compound	symmetry	case	theory	V/N [Å³ per atom]	lab value
Sr2Zn2GeSn	No. 187	-	HSE06	26.7	-
GeBi2S2Te2	No. 44	at 4 GPa	PBEsol	26.6	-
La2Zr2O7	No. 12	+1.5% biaxial strain in the (001) plane	HSE06	18.3	unstrained La2Zr2O7 (Fd-3m): volume 14.26 Å³/atom (diffraction)
W2Ru2Cu3Ni	Cmmm	-	PBEsol	12.8	-